DFT results

lonsdaleite Si
functional: DFT-PBEsol
remark: doubtful: the gap is so narrow that the bands may be inverted
average electron effective mass: 0.27 m_e
expt.: Si (Fd-3m): electron mass = 0.26 mₑ (a conductivity mass)

ZrScCo4Si4 in Cmmm
functional: PET-OMAD-S (machine-learned potential)
transverse elastic wave velocity in the polycrystal: 4.054 km/s
ΘD (elastic): 567.7 K

CaCuS2 in P4/mmm
functional: DFT (LDA)
volume: 18.7 Å^3/atom

RuMo in R-3m
functional: DFT-PBE
average DOS within approximately ±0.2 eV of the Fermi level: 1.000 states/eV per atom
average Fermi velocity: 5.699 10⁵ m/s
Drude plasma energy ħω_p averaged over directions: 8.758 eV
in-plane Drude plasma frequency: 9.290 eV
ωp ∥ c: 7.583 eV
mean ρ0 × λ over crystal directions: 4.648 10⁻¹⁶ Ω m²